When lithium triniobate (space group #63) is calculated with r2SCAN (remark: without LO-TO splitting), the highest Γ-point phonon frequency is 1017 cm-1.

When Ho(TeO3)Cl (space group Pnma) is calculated with r2SCAN (remark: without LO-TO splitting), the highest Γ-point phonon frequency is 833 cm-1.

We ran r2SCAN on MgGa$_{2}$GeN$_{4}$ (space group #121) (remark: without LO-TO splitting) and found that its highest Γ-point phonon frequency is 728 cm-1.

When pyrochlore gadolinium ruthenate is calculated with r2SCAN (remark: without LO-TO splitting), the highest Γ-point phonon frequency is 677 cm-1.

When ZrRhP (space group #62) is calculated with r2SCAN (remark: without LO-TO splitting), the highest Γ-point phonon frequency is 363 cm-1.

When NaEuPS4 (space group P21/m) is calculated with r2SCAN (remark: has imaginary modes; without LO-TO splitting), the highest Γ-point phonon frequency is 576 cm-1.

When zinc orthovanadate (space group #15) is calculated with r2SCAN (remark: without LO-TO splitting), the highest Γ-point phonon frequency is 927 cm-1.

When Mg$_{2}$GaPN$_{4}$ (space group #31) is calculated with r2SCAN (remark: without LO-TO splitting), the highest Γ-point phonon frequency is 934 cm-1.

We ran r2SCAN on RbLa$_{2}$NbO$_{6}$ (space group #12) (remark: without LO-TO splitting) and found that its highest Γ-point phonon frequency is 788 cm-1.

We ran r2SCAN on Sc4SeS5 (space group C2/m) (remark: without LO-TO splitting) and found that its highest Γ-point phonon frequency is 356 cm-1.

We ran r2SCAN+U on Ba$_{2}$SnVO$_{6}$ (space group #139) (remark: without LO-TO splitting) and found that its highest Γ-point phonon frequency is 754 cm-1.

We ran r2SCAN on BaMn$_{2}$PN (space group #63) (remark: has imaginary modes; without LO-TO splitting) and found that its highest Γ-point phonon frequency is 472 cm-1.

We ran r2SCAN+rVV10 on VTc2O8 (space group C2/m) (remark: has imaginary modes; without LO-TO splitting) and found that its highest Γ-point phonon frequency is 942 cm-1.

When SiO2 (space group I-42d) is calculated with r2SCAN (remark: without LO-TO splitting), the highest Γ-point phonon frequency is 1131 cm-1. Experimentally, SiO2 (rutile (stishovite), P42/mnm) has a highest zone-centre phonon of 967 cm⁻¹ (Raman scattering).

We ran r2SCAN on Sr$_{2}$MnS$_{3}$ (space group #62) (remark: without LO-TO splitting) and found that its highest Γ-point phonon frequency is 335 cm-1.

We ran r2SCAN+U on Ba$_{2}$W$_{3}$O$_{10}$ (space group #12) (remark: without LO-TO splitting) and found that its highest Γ-point phonon frequency is 901 cm-1.

We ran r2SCAN on KAlH4 (space group Pnma) (remark: without LO-TO splitting) and found that its highest Γ-point phonon frequency is 1845 cm-1. In the lab, it shows a highest zone-centre phonon of 1779 cm⁻¹ (Raman).

When SrSnSiO5 (space group C2/c) is calculated with r2SCAN (remark: without LO-TO splitting), the highest Γ-point phonon frequency is 941 cm-1.

We ran r2SCAN+U on Cs2UCl6 (space group P-3m1) (remark: without LO-TO splitting) and found that its highest Γ-point phonon frequency is 301 cm-1. As measured, it has a highest zone-centre phonon of 311 cm⁻¹ (single crystal, Raman).

We ran r2SCAN on PdSi$_{3}$P$_{2}$ (space group #1) (remark: without LO-TO splitting) and found that its highest Γ-point phonon frequency is 497 cm-1.

When NiGeIrO$_{6}$ (space group #163) is calculated with r2SCAN+U (remark: without LO-TO splitting), the highest Γ-point phonon frequency is 714 cm-1.

We ran r2SCAN+rVV10 on Bi$_{2}$Sn$_{2}$Te$_{5}$ (space group #164) (remark: without LO-TO splitting) and found that its highest Γ-point phonon frequency is 160 cm-1.

We ran r2SCAN on Ba$_{2}$SrF$_{8}$ (space group #12) (remark: without LO-TO splitting) and found that its highest Γ-point phonon frequency is 376 cm-1.

When silver oxalate (space group #14) is calculated with r2SCAN (remark: without LO-TO splitting), the highest Γ-point phonon frequency is 1653 cm-1.

When RhSiTe3 (space group R-3) is calculated with r2SCAN+rVV10 (remark: without LO-TO splitting), the highest Γ-point phonon frequency is 503 cm-1.

When CoAl$_{2}$Si$_{2}$ (space group #12) is calculated with r2SCAN (remark: without LO-TO splitting), the highest Γ-point phonon frequency is 439 cm-1.

We ran r2SCAN+rVV10 on CaCd$_{2}$Sb$_{2}$ (space group #164) (remark: without LO-TO splitting) and found that its highest Γ-point phonon frequency is 171 cm-1.

When Nd$_{2}$Co(SO$_{4}$)$_{2}$(TeO$_{3}$)$_{2}$ (space group #2) is calculated with r2SCAN+U (remark: without LO-TO splitting), the highest Γ-point phonon frequency is 1167 cm-1.

We ran r2SCAN+rVV10 on PbSbF$_{7}$ (space group #2) (remark: without LO-TO splitting) and found that its highest Γ-point phonon frequency is 652 cm-1.

We ran r2SCAN on BaBi2Al4O12 (space group I4/m) (remark: without LO-TO splitting) and found that its highest Γ-point phonon frequency is 763 cm-1.

We ran r2SCAN on BeSnN$_{2}$ (space group #33) (remark: without LO-TO splitting) and found that its highest Γ-point phonon frequency is 747 cm-1.

When ThB$_{2}$O$_{5}$ (space group #15) is calculated with r2SCAN (remark: without LO-TO splitting), the highest Γ-point phonon frequency is 1452 cm-1.